DFT results

When Pd₂BaS₄ (P2₁/m) is calculated with N12-SX, the calculated Eg^dir is 2.279 eV.

When VBiBa₂N₄ (P4mm) is calculated with rSCAN, the electronic density of states near the Fermi level (within about 0.2 eV) is 0.159 states/eV per atom.

When bismuth niobate (Cmc2₁) (-1% strain applied along the [010] axis) is calculated with DFT (r2SCAN), the reciprocal of the direction-averaged inverse hole effective mass is 1.474 m_e, the strain energy is 0.671 meV atom⁻¹ and the longitudinal stress in uniaxial tension (+) or compression (−) is -1.197 GPa.

We ran PET-OMAD-S+D3(BJ) (machine-learned potential) on ordered MgHf₀.₅Zr₀.₅N₂ (P2/m) ((001) biaxial strain, ε = -1%) and found that its strain energy is 3.091 meV atom⁻¹ and its mean in-plane stress (negative in compression) is -4.658 GPa.

We ran vdW-DF-cx on W₃TaS₅Se₃ (Cm) ((100) biaxial strain, ε = +2%) and found that its electronic density of states near the Fermi level (within about 0.4 eV) is 0.244 states/eV per atom.

When CFN (I4mm) (under an applied pressure of 2 GPa) is calculated with rev-vdW-DF2, the volume per atom is 13.9 Å^3/atom.

We ran PBEsol+DMFT on Al₃Mn (P4₂/mnm) ((001) in-plane biaxial strain of +1.6%, no out-of-plane cell relaxation) and found that its maximum long-time d-shell magnetic moment in the paramagnetic phase is 0.850 Bohr magnetons, its largest instantaneous d-shell moment m_inst is 2.040 Bohr magnetons and its effective mass enhancement is 1.935.

When CuLaSeSO₈ (P3m1) is calculated with SevenNet-l3i5 (machine-learned potential) (remark: without LO-TO splitting), the maximum zone-center phonon frequency (no LO-TO splitting) is 1038 cm⁻¹.

When Lu5BiTe4 (Immm) is calculated with optB88-vdW (remark: doubtful: it includes the strain energy of another functional's geometry), the E_f is -1.02 eV per atom.

We ran AM05 on CoNi5 (P4/mmm) (+1.5% biaxial strain in the (001) plane, other dimensions held) and found that its electronic density of states near the Fermi level (within about 0.2 eV) is 1.464 states/eV per atom, its spin polarization near the Fermi level is -76.73 % and its highest spin moment of any atom is 1.653 Bohr magnetons.

We ran TASK on PtPdRb₂O₄ (C2) (Amm2-type ordering) and found that its calculated band gap is 0.00 eV.

We ran hybrid DFT (HSE06) on Hf2TiVO8 (Pmmn) and found that its calculated band gap is 2.30 eV.

When Ti₇P₃ (P6₃mc) (in the unit cell of Sc₇P₃) is calculated with hybrid DFT (HSE06), the calculated band gap is 0.00 eV.

We ran hybrid DFT (HSE06) on W6TeS3 (Amm2) (remark: doubtful: it includes the strain energy of another functional's geometry) and found that its E_f is 0.14 eV per atom.

When Cu₂HPS₄ (P1) is calculated with SevenNet-0 (machine-learned potential), the volume per atom is 17.1 Å^3/atom.

We ran MACE-MPA-0 (machine-learned potential) on CdZn2O3 (P3m1) (+0.75% biaxial strain in the (10-10) plane) and found that its volume per atom is 13.9 Å^3/atom.

We ran DFT (r2SCAN) on CdLiCsSe₂ (Cm) and found that its reciprocal of the direction-averaged inverse hole effective mass is 0.995 m_e and its E − E(I4̄m2 ordering) is 20.30 meV atom⁻¹.

When ZnAuRhTa (I4̄m2) is calculated with DFT (LDA), the electronic density of states near the Fermi level (within about 0.2 eV) is 0.889 states/eV per atom and the mean carrier speed at the Fermi energy is 2.460 10⁵ m/s.

We ran DFT (LDA) on L12 Co₃Ti (Pm3̄m) ((110) biaxial strain, ε = +1.5%) (remark: doubtful) and found that its volume per atom is 10.9 Å^3/atom. In experiments on unstrained Co3Ti (Pm-3m), the volume is 11.80 Å³/atom (diffraction).

When Fe2C (I4/mcm) (at 8 GPa) is calculated with DFT (PBEsol), the cell parameter a is 4.720 angstrom, the unit cell dimension c is 4.409 angstrom, the mass density is 8.366 g/cm³, the mean NN distance is 2.058 angstrom, the min. C–1NN distance is 2.058 angstrom and the longest center-to-vertex distance in the C coordination polyhedron is 2.204 angstrom. Experiment gives Fe2C (phase not stated) at ambient pressure a density of 7.16 g/cm³ (X-ray density).

We ran DFT (r2SCAN) on a 2D form of ordered Hf₀.₇₅Ti₀.₂₅S₂ (in the unit cell of Hf₃TiSe₈) and found that its mean NN distance is 2.527 angstrom, its geometric thickness (center to center of the outermost atoms) is 2.803 angstrom and its average S-site bond length (3 nearest neighbors) is 2.549 angstrom.

When MgBaTe₂ (P4/mmm) is calculated with hybrid DFT (HSE06), the E_f is -1.25 eV per atom.

When hcp aluminum is calculated with DFT (PBEsol), the K0 is 79 GPa. In experiments on Al (Fm-3m), the bulk modulus is 76 GPa (polycrystal, average value).

We ran rev-vdW-DF2 on VZrHfS₆ (P3m1) and found that its highest spin moment of any atom is 1.125 Bohr magnetons.